{"compound": "orthorhombic YFeO3", "space_group": "#62", "method": "RPBE", "remark": "in its own antiferromagnetic order", "net magnetization [μB/atom]": 0.00}
{"compound": "corundum-type Mg4Ta2O9", "method": "HSE06+D3", "static dielectric constant": 11.3, "lab value": "static permittivity = 14 (ceramic, at microwave frequency, sintered at 1200 C)"}
{"compound": "NaAsS2", "space_group": "#14", "method": "vdW-DF-cx", "cell parameter a [angstrom]": 5.809, "lattice parameter b [angstrom]": 11.332, "c lattice constant [angstrom]": 5.556, "interaxial angle β [°]": 92.39}
{"compound": "AuI", "space_group": "#138", "method": "r²SCAN", "energy of cohesion [eV atom⁻¹]": 2.43, "lab value": "cohesive energy = 117.4 kcal/mol, or 2.545 eV per atom (298 K)"}
{"compound": "cubic CdIn2S4", "method": "DFT-LDA", "remark": "of the electrons alone, at long wavelengths", "RI": 2.74, "birefringence": 0.000, "lab value": "refractive index = 2.55"}
{"compound": "rock-salt BaO", "space_group": "#225", "method": "DFT-LDA", "high-frequency relative permittivity": 4.28, "lab value": "electronic permittivity = 4 (298 K)"}
{"compound": "MnAl2O4 spinel", "method": "r2SCAN0", "shear modulus (isotropic average) [GPa]": 88.9, "isotropic Young's modulus [GPa]": 234, "ν_iso": 0.317, "C11 [GPa]": 289, "C12 [GPa]": 175, "C13 [GPa]": 175, "lab value": "shear modulus = 88.7 GPa (single crystal, Brillouin scattering), C11 = 271.3 GPa (single crystal, Brillouin scattering), C12 = 164.8 GPa (single crystal, Brillouin scattering)"}
{"compound": "Nowotny chimney-ladder Mn15Si26", "method": "BLYP", "calculated bandgap energy [eV]": 0.00, "lab value": "band gap = 0.7 eV (single crystal, thermal gap, extrapolated to 0 K, corrected for MnSi precipitates, resistivity vs temperature)"}
{"compound": "galena (PbS)", "space_group": "#225", "method": "RPBE", "remark": "negative for an imaginary frequency, so the structure is unstable in this method; without LO-TO splitting", "ω_max(Γ) [cm-1]": -27, "lab value": "highest zone-centre phonon = 65 cm⁻¹ (at 300 K)"}
{"compound": "YNiSi3", "space_group": "#65", "method": "RPBE", "ΔEf [eV atom⁻¹]": -0.66}
{"compound": "Cs2MgGe3Se8", "space_group": "#19", "system": "on the r2SCAN+rVV10 structure", "method": "B3LYP", "remark": "it relaxed far from the starting structure", "calculated bandgap energy [eV]": 2.80, "lab value": "band gap = 2.04 eV (orthorhombic)"}
{"compound": "K2CuGa3Se6", "space_group": "#15", "method": "PBE0", "calculated direct gap Eg^dir [eV]": 2.96}
{"compound": "alpha-NiS", "method": "B3LYP", "C33 [GPa]": 167, "C44 [GPa]": 34.6, "C66 [GPa]": 50.5}
{"compound": "orthorhombic KCN", "space_group": "#59", "method": "r2SCAN+rVV10", "bulk modulus B [GPa]": 19, "lab value": "KCN (NaCl type, Fm-3m): bulk modulus = 14.3 GPa"}
{"compound": "CsTmZnTe3", "space_group": "Cmcm", "method": "GGA-PBE", "cell parameter a [angstrom]": 4.405, "lattice parameter b [angstrom]": 17.342, "c lattice constant [angstrom]": 11.640, "lab value": "a = 4.347, b = 16.712, c = 11.516 Å (153 K, diffraction, on the paper's own axes)"}
{"compound": "altaite (PbTe)", "method": "GGA-PBEsol", "remark": "of the electrons alone, at long wavelengths", "RI": 5.51, "birefringence": 0.000, "lab value": "refractive index = 5.5 (at 10600 nm, 298 K)"}